Computed values

When Mo6PbS8 Chevrel phase (+3% biaxial (0001) strain at constant perpendicular cell length) is calculated with SevenNet-0 (machine-learned potential), the ΔE vs. the undeformed cell is 9.973 meV/atom and the average in-plane normal stress (+ tensile, − compressive) is 2.458 GPa.
We ran Stillinger-Weber (force field) on HgZn2SeTe2 (P3m1, No. 156) (pressurized to 2 GPa) and found that its average volume per atom is 27.0 Å³/atom.
We ran PBE+U on Sr2MnSbO6 (I4/mmm, No. 139) and found that its net magnetization is 0.40 μB/atom.
When LiFeF3 (Cmc21, No. 36) is calculated with LDA, the net magnetization is 0.00 μB/atom.
We ran r2SCAN on TaSi4C5 (P3m1, No. 156) (ε_biax = +0.75% in the (0001) plane) and found that its length of lattice vector a is 3.161 Å, its c-axis length is 13.04 Å, its density ρ is 5.200 g/cm^3, its ⟨d_NN⟩ is 1.920 Å, its smallest first-neighbour distance of tantalum is 2.036 Å and its d_max from Ta to its first coordination shell is 2.158 Å.
When K3PS2Se2 (Fmm2, No. 42) is calculated with r2SCAN, the min. optical phonon freq. at Γ (imag. as negative) is 61.56 cm-1.
We ran PBE on Ti4InAlO2 (P-6m2) (+1.6% biaxial strain in the (10-10) plane, other dimensions held) and found that its computed E_gap is 0.00 eV.
When Fe3PdPtNi (P3m1, No. 156) is calculated with MACE-MPA-0 (machine-learned potential), the bulk modulus B is 187 GPa.
When theta-Al2O3 is calculated with rigid-ion Morse (force field), the average volume per atom is 8.9 Å³/atom. In the lab, Al2O3 (C2/m) shows a volume of 9.37 Å³/atom (diffraction).
When B2 TiZn (Pm-3m, No. 221) (atoms initially in the CsCl-type arrangement) is calculated with PW91, the G_H is 49.80 GPa, the Hill Young's modulus E_H is 132.5 GPa and the c11 is 145.7 GPa.
We ran rSCAN on Heusler Co2MnSb (Fm-3m, No. 225) (remark: doubtful) and found that its D(E) averaged from about 0.2 eV below to about 0.2 eV above E_F is 0.201 states/eV per atom and its spin polarisation near the Fermi level is 99.15 %.
We ran SevenNet-l3i5 (machine-learned potential) on Li3VTe3S (R3m) and found that its bulk modulus B is 12 GPa.